C11H6ClMnO4S (P-1): theory against experiment

### Volume
| source | value | notes |
|---|---|---|
| r²SCAN+rVV10 | 12.33 Å³/atom | calculated |
| expt. | 12.90 Å³/atom | 133 K, diffraction |